DFT results

DFT-r2SCAN run on ordered NbAs0.5P0.5 (space group P-6m2, No. 187) finished: mean atomic volume = 16.8 Å³/atom
DFT-r2SCAN run on cristobalite-type BAsO4 (space group I-4), +0.5% biaxial strain in the (001) plane finished: mean atomic volume = 11.6 Å³/atom; vs lab value: unstrained BAsO4 (I-4): volume = 11.26 Å³/atom (diffraction)